Computed values

compound; space group; case; method; remark; result; experimental value
low-temperature CrI3; -; two-dimensional structure, 1 monolayer; HISS; -; calculated Eg 2.15 eV; CrI3 (R-3): optical gap 1.5 eV (film, 1 layer, differential reflectance)
hexagonal Ga2RuHf6; P-62m, No. 189; Pb_Ga defect, 1 in every 6 substituted; BLYP; -; density of states within about 0.4 eV of the Fermi energy 0.960 states/eV per atom; -
Cs3Ag3P2; R-3m; neutral P vacancy, 32-atom cell, from the pure elements; SevenNet-0 (machine-learned potential); -; formation energy 1.52 eV; -
orthorhombic AlZr3S; Cmcm, No. 63; -; r2SCAN+SOC; -; density of states within about 0.4 eV of the Fermi energy 0.639 states/eV per atom; -
tetragonal InIr2W; P4/mmm, No. 123; (110) surface, thickness t = 12.1 Å; DFT (r2SCAN); -; specific surface energy 2.23 J/m2; -
Ca3Pd4Bi2; C2/m; -; hybrid DFT (HSE06); -; density of states within about 0.4 eV of the Fermi energy 0.246 states/eV per atom; -
orthorhombic ZnLa3O; Imma, No. 74; -; r2SCAN+SOC; -; density of states within about 0.4 eV of the Fermi energy 0.680 states/eV per atom; -
orthorhombic PuSi; Pnma, No. 62; (001) surface, thickness t = 8.4 Å; GAM; -; magnetization M 3.06 μB/atom; -
Ag4Cu; -; (001) film, about 11 Å thick ({103} on the underlying tetragonal axes), with Pd for the outermost Ag; DFT (r2SCAN); -; density of states within about 0.2 eV of the Fermi energy 0.311 states/eV per atom; -
orthorhombic SnRu6Hf5; Immm, No. 71; -; BEEF-vdW; -; density of states within about 0.4 eV of the Fermi energy 0.216 states/eV per atom; -
monoclinic Zn7Se2Te5; Cm, No. 8; Cl_Te defect (site 5 of 5), 1 in every 15 substituted; DFT (LDA); doubtful: it includes the strain energy of another functional's geometry; substitution energy E_sub 0.54 eV; -
NiZnAl4; I41/amd; (110) surface, 4.1 Å film; DFT (LDA); -; vacuum work function 4.42 eV; -
monoclinic Al2Zn2Mg7; C2/m, No. 12; (010) surface, thickness t = 8.2 Å; r2SCAN-L; doubtful: it includes the strain energy of another functional's geometry; specific surface energy 0.79 J/m2; -
trigonal In3CuNi; P3m1, No. 156; Pb_In defect (next to 3 Cu, 6 In and 2 Ni), 1 in every 18 substituted; DFT-PBEsol; -; density of states within about 0.4 eV of the Fermi energy 0.292 states/eV per atom; -
WTe2; -; S_Te defect in a sheet, 1 in every 24 substituted; HLE17; doubtful; EA 4.91 eV; -
Mg3Pt12Ge; P4/mmm; neutral Ge-on-Pt antisite (site 2 of 5), 32-atom cell; hybrid DFT (HSE06); -; density of states within about 0.4 eV of the Fermi energy 0.481 states/eV per atom; -
cubic Mg2Si; Fm-3m, No. 225; Ca_Mg defect, 1 in every 16 substituted; PET-OMAD-S (machine-learned potential); -; substitution energy E_sub -0.23 eV; -
triclinic Pb7S2Se3Te2; P-1, No. 2; I_Se defect (site 1 of 2), 1 in every 6 substituted; hybrid DFT (HSE06); -; substitution energy E_sub 0.68 eV; -
tetragonal AuCo2Zr3; P4/mmm, No. 123; -; MS2; -; calculated Eg 0.00 eV; -
Li3TaO4; I-43m; neutral O vacancy (next to 5 Li and 1 Ta), 32-atom cell, from the pure elements; DFT-PBEsol; -; formation energy 6.78 eV; -
IrAsTe; P213; (001) surface, 9.2 Å film; hybrid DFT (HSE06); -; calculated Eg 0.64 eV; -
tetragonal AlCuNi2; I-4m2, No. 119; -; DFT-PBEsol; -; mean atomic volume 11.3 Å³ per atom; -
tetragonal Fe4ZrSi2; P4_2/mnm, No. 136; -; PBEsol+DMFT; -; "largest long-lived d-shell local moment in the paramagnetic state 0.578 μ_B; largest unscreened (instantaneous) d-shell local moment 1.831 μ_B; quasiparticle mass renormalization 1.768"; -
orthorhombic Co2RhRb2S4; Fmmm, No. 69; (110) surface, thickness t = 7.4 Å; DFT (LDA); -; vacuum work function 3.66 eV; -